Calculated properties

[r2SCAN] Nb2CuSi2 in Immm: bulk modulus = 198 GPa
[AMSET without the carriers' screening of phonons (r2SCAN's bands fitted to HSE06's, with spin-orbit coupling)] ordered In0.875Al0.125P in F-43m: polar optical phonon (POP) fraction of intrinsic electron scattering at 900 K = 96 %, best-to-worst-axis S²σ ratio at 900 K from AMSET, at the electron concentration that maximizes the best-axis S²σ = 1.0, peak n-type thermoelectric power factor S²σ at 900 K along the most favorable axis, from AMSET = 11.4 μW/(cm K²), electrical conductivity at an electron concentration of 10¹⁹ cm⁻³ and 900 K (AMSET) = 304 S/cm, μn from AMSET at 900 K and 10¹⁹ electrons/cm³ = 190 cm² V⁻¹ s⁻¹
[r2SCAN] MgSi2 in P4_332: enthalpy of formation = 0.24 eV/atom
[harmonic phonons in HSE06 (as a correction to r2SCAN's)] Mg2ZnAs2 in P3m1: mean phonon wavenumber at the HSE06 level = 167 cm^-1, zero-point vibrational energy calculated with HSE06 = 31.1 meV per atom, lowest phonon frequency at cell-doubling wavevectors (HSE06, negative if imaginary) = 44 cm^-1, HSE06 maximum phonon frequency ω_max = 322 cm^-1, HSE06 rms displacement of Zn along one axis at 0 K = 0.04983 Å
[HSE06] Ba3Zr2S7 in I4/mmm: computed band gap Eg = 1.24 eV; vs observed: Ba3Zr2S7 (P42/mnm): band gap 1.28 eV (single crystal, 295 K, photoluminescence peak)
[r2SCAN] FeCo2 in P4/mmm: smallest principal plasma frequency = 6.81 eV, free-carrier plasma frequency along the direction where it is highest = 7.07 eV, ωp (E ∥ a) = 6.81 eV, ωp,b = 6.81 eV, unscreened plasma frequency along c = 7.07 eV, √⟨v_F²⟩ = 5.31 10⁵ m/s
[r2SCAN, for the best-conducting or the mean polarisation] rock-salt TbSb (remark: above a zero of ε1 at 0.55 eV that is too damped to count): lowest plasmon resonance energy (max-conductivity or avg. polarization) = 15.12 eV
[r2SCAN] K2InSb in Cmcm, (111) surface: surface energy γ = 0.01 J m-2
[r2SCAN+rVV10] Cs2PtF6 in P-3m1: average volume per atom = 17.9 Å^3/atom
[PBEsol] La8Ge5Te in I-4, wavelength: 633, thickness: 10: red-green coordinate a* minus yellow-blue coordinate b* = -2.0
[DD-r2SCANH with spin-orbit coupling] ordered Mg0.5Cd0.5Se in Pna2_1: computed band gap Eg = 3.18 eV
[r2SCAN+rVV10] ZrSnSe4 in Imm2: lattice thermal conductivity along the a axis at 300 K from the Boltzmann transport equation with r2SCAN = 5.23 W/(m K), κph(300 K) parallel to b from the Peierls–Boltzmann equation at the r²SCAN level = 3.11 W/(m K), c-axis lattice thermal conductivity at 300 K from the Boltzmann transport equation with r2SCAN = 0.86 W/(m K), phonon mean free path at 50% cumulative lattice thermal conductivity at 300 K (BTE, r2SCAN) = 29.7 nm, isotopically pure average lattice thermal conductivity at 300 K (r2SCAN, BTE) = 3.10 W/(m K), four-phonon scattering rate of heat-carrying phonons normalized to their total rate at 300 K (Boltzmann equation, r2SCAN functional) = 10.9 %